Computed values

zinc-blende GaN in F-43m, cubic was studied in Stillinger-Weber (force field), where its atomic volume equals 11 Å3/atom. Measurements on GaN (P63mc) find a volume of 11.52 Å³/atom (diffraction).

Within PBEsol, Ta5WCr4 in P4/mmm (at 3 GPa) is found to have a near-Fermi-level density of states (DOS, window half-width ≈ 0.2 eV) of 0.901 states/eV per atom.

LiZn2ScO4 in I-4 was studied in rigid-ion Morse (force field), where its relative energy vs. I-42m ordering equals -1.504 meV per atom.

TiAg$_2$Al in P4/mmm, tetragonal was studied in r²SCAN, where its frequency of the lowest Γ-point optical mode (negative values denote imaginary frequencies) equals 88.86 1/cm.